DFT results

Calculations on MgAs2O6 (P-31m) with GGA-PBEsol yield a density ρ of 4.95 g/cm3 and a formation energy with respect to competing phases of -78 meV atom⁻¹.
Calculations on WRe (P21/m) (slab: large) with r²SCAN yield a H2O adsorption energy (r2SCAN) of -0.78 eV, a NH3 adsorption energy (r2SCAN) of -1.22 eV and a r²SCAN relative adsorption energy ΔΔE_ads(H2O − NH3) of 0.44 eV.
Calculations on CsCl-type HfCo with r²SCAN yield a shear modulus of 86 GPa and an elastic modulus of 216 GPa.
Calculations on eta-carbide-type Ti4Cu2O with r²SCAN yield a bulk modulus of 166 GPa.
Calculations on the (11-20) Ti2FeCo3GaGe surface (P3m1) with r²SCAN yield an E_surf of 2.07 J/m^2.
With RPBE, we obtain for the (0001) NaTi3O2N2 surface (R-3m) (slab: large) an E_ads of CO (RPBE) of -0.43 eV.
With r²SCAN, we obtain for Ca2AuSb (Fm-3m) a bulk modulus of 49 GPa.
Calculations on V2Cd2C (P-3m1) with r²SCAN (remark: the magnetic order is undecided) yield a maximum local magnetic moment of 0.12 μ_B, a magnetization of 0.05 T, an absolute spin polarisation at the Fermi level of 26 % and a ferromagnetic stabilization energy relative to the lowest competing magnetic order of 2 meV per magnetic atom.
With r²SCAN, we obtain for the (110) ScFe surface (Pm-3m) a work function Φ of 3.66 eV.
Calculations on Cd4Ta2O9 (P-3c1) with r²SCAN yield a mean atomic volume of 13.0 Å^3/atom.
With HSE, we obtain for Mg3Al4As6S8Br2 (P-3m1) a calculated E_g^dir of 2.22 eV.
With r²SCAN, we obtain for CrTa6O16 (Pm) a maximum local magnetic moment of 2.88 μ_B, a magnetization of 0.00 T and a ferromagnetic stabilization energy relative to the lowest competing magnetic order of -42 meV per magnetic atom.
Calculations on the (010) surface of Au5Zn (Cmmm) with r²SCAN yield a work function Φ of 4.90 eV.
With GGA-PBEsol, we obtain for TaRh6In5 (Cmmm) a net magnetic moment μ of 0.00 Bohr magnetons per atom.
With r2SCAN, against HSE06's band edges, we obtain for a hydrogen interstitial defect in Ba2CaSnTe4 (P2/m) a defect donor level below the conduction band edge of 1.27 eV, an acceptor level position above E_v of 0.85 eV, an energy separation between the deepest defect level and the nearest band edge of 0.85 eV and a formation energy of H_i⁺ at the VBM of 0.85 eV.
With r²SCAN, we obtain for tetragonal Fe2B (I4/mcm) a maximum local magnetic moment of 2.46 μ_B, a magnetization of 1.97 T, an absolute spin polarisation at the Fermi level of 58 % and a ferromagnetic stabilization energy relative to the lowest competing magnetic order of 164 meV per magnetic atom. Experiment gives Fe2B (I4/mcm) an ordered moment of 1.9 μB (tetragonal CuAl2-type, for Fe) and a saturation magnetisation of 1.596 T (tetragonal, 293 K).